Volume: theory against experiment

BaPtGe (P213): calculated: PBE 26.77 Å³/atom; r2SCAN+rVV10 25.72 Å³/atom; r²SCAN 26.09 Å³/atom; PET-MAD-S 1.6 (machine-learned potential) 26.3 Å³/atom; PBEsol 25.58 Å³/atom | expt.: 25.59 Å³/atom (diffraction)
Lu2AlSi2 (Immm): calculated: r²SCAN 18.87 Å³/atom; AM05 18.51 Å³/atom; HSE06 19.1 Å³/atom; PBE 19.13 Å³/atom; PBEsol 18.51 Å³/atom | expt.: 19.07 Å³/atom (diffraction)
K3Ni2O4 (Cmcm): calculated: r2SCAN+rVV10 15.56 Å³/atom; r2SCAN+U 15.95 Å³/atom; PBE 16.66 Å³/atom; r²SCAN 15.87 Å³/atom; r2SCAN+U+rVV10 15.63 Å³/atom | expt.: 16.02 Å³/atom (diffraction)
α-Y2Si2O7: calculated: r²SCAN 11.95 Å³/atom; PBEsol 11.84 Å³/atom; PBE0 11.94 Å³/atom; r2SCAN+rVV10 11.83 Å³/atom; PET-OMAD-S (machine-learned potential) 11.84 Å³/atom | expt.: 11.89 Å³/atom (diffraction)
plagionite (Pb5Sb8S17): calculated: r2SCAN+rVV10 25.74 Å³/atom | expt.: 25.46 Å³/atom (diffraction)
La5Ga3 (P4/ncc): calculated: r²SCAN 30.07 Å³/atom | expt.: 30.02 Å³/atom (diffraction)
C6H5NO4S (P21/c): calculated: r2SCAN+rVV10 10.41 Å³/atom | expt.: 10.99 Å³/atom (190 K, diffraction)
KCu4(PO4)3 (P-1): calculated: r²SCAN 11.87 Å³/atom; r2SCAN+U 11.86 Å³/atom | expt.: 11.85 Å³/atom (diffraction)
Cr2P4O13 (P21/c): calculated: r2SCAN+U 11.93 Å³/atom | expt.: 11.81 Å³/atom (diffraction)
C12H7O3F (P-1): calculated: r2SCAN+rVV10 9.3 Å³/atom; HSE06+D3 9.99 Å³/atom | expt.: 9.84 Å³/atom (120 K, diffraction); 9.90 Å³/atom (120 K, diffraction); 9.89 Å³/atom (170 K, diffraction)
Hf3Rh5 (Pbam): calculated: BLYP 17.24 Å³/atom; HSE06 16.07 Å³/atom; PET-OMAD-S (machine-learned potential) 15.79 Å³/atom; r²SCAN 16.11 Å³/atom; PBEsol 15.84 Å³/atom | expt.: 15.90 Å³/atom (diffraction)
Rb2Mg2W3O12 (P213): calculated: r²SCAN 16.71 Å³/atom | expt.: 16.42 Å³/atom (296 K, diffraction)